formula; symmetry; system; lab value; theory; remark; calculated Eg [eV]
rhombohedral C5N4; R3c; at p = 1 GPa; -; LC-ωPBE; -; 13.39
TiPtNiZn; I-4m2; -0.75% uniaxial strain along [100]; -; HSE06; -; 0.00
Mo3Nb; Cmcm; on the lattice of Ta3Nb; -; WC; -; 0.00
cubic O3W; -; under +6.75% shear between [001] and [110]; unstrained O3W (P21/c): band gap 2.7 eV; HSE06; -; 1.68
tetragonal ordered Mg0.5Cd0.5Te; P-4m2; +1.2% equibiaxial strain in (001); -; GW (G₀W₀@r²SCAN); -; 2.62
monoclinic Se4SnTi; C2/m; -1.2% equibiaxial strain in (100); -; LDA; -; 0.00
trigonal Mn2NiPt9; P-3m1; -; -; HSE06; -; 0.00
monoclinic Se5SiSr2; Cm; using the Ba2SiSe5 cell parameters; -; HSE06; -; 2.10
γ-O2Te; P212121; -; O2Te (α, P41212): optical gap 3.75 eV; HSE06; -; 4.24
tetragonal GePt2SiTi2; P-4m2; +1.2% equibiaxial strain in (001); -; LDA; -; 0.75
monoclinic C2CdN4Zn; P2/m; -; -; DD-r²SCANH; -; 4.02
rhombohedral Au2InSn; R3m; -; -; HSE03; -; 0.00
monoclinic AlBF8Mg; Cm; -; -; HSE06+D3(BJ); -; 9.74
cubic MgTe; F-43m; using the MnTe cell parameters; unstrained MgTe (F-43m): band gap 3.5 eV (quoted in the Experimental column of Table 1); SCAN; -; 3.10
trigonal Hf2SSe5Sn; P3m1; -; -; RS-DDH; -; 1.11
trigonal Al2Mg2Se5; P-3m1; -; -; HSE12s; -; 2.26
trigonal S3SnTaTe; P3m1; -; -; rVV10; -; 0.00
orthorhombic SnTaTi2; Cmcm; -; -; HSE03; -; 0.00
monoclinic AlSSeTl; Pm; -; -; LDA; doubtful: the gap is so narrow that the bands may be crossed or inverted; 0.03
tetragonal CaGeS4Zn; I-4; -; -; DD-RSH-CAM; -; 3.71
monoclinic O3Sb2; P21/c; -2.4% equibiaxial strain in (010); unstrained O3Sb2 (senarmontite, Fd-3m): band gap 4.2 eV; LDA; -; 2.07
monoclinic Hg3Se3TeZn; Pm; -; -; HISS; -; 0.66
monoclinic Ge4MoTi; C2/m; using the VMoGe4 cell parameters; -; GAM; -; 0.00
Cd4SrO5; I4/m; -; -; HSE06; -; 1.64
monoclinic Au2CdSe3SiTe; Cm; -; -; HSE06; -; 0.72
SnTiS2Se2; C2; -; -; HISS; -; 2.60
tetragonal Al3VW2; P4/mmm; using the Ta3W2V cell parameters; -; r²SCAN+SOC; -; 0.00
L12 PbPt3; Pm-3m; -; -; HISS; -; 0.00
P; Amm2; -1% biaxial strain in the (001) plane; unstrained P (black phosphorus (orthorhombic layered), Cmce): band gap 0.29 eV (2 K, photoluminescence); revPBE0; -; 2.22
tetragonal MgNa2Se4Sn; I-4; at p = 1.5 GPa; -; HSE06; -; 2.61
monoclinic As4Cl4SSe3; Cm; -; -; HSE06+D3(BJ); -; 1.56
L12 Au3Cu; -; +1% equibiaxial strain in (110); unstrained Au3Cu (ordered L1_2, Pm-3m): band gap 0 eV (metallic, no gap); WC; -; 0.00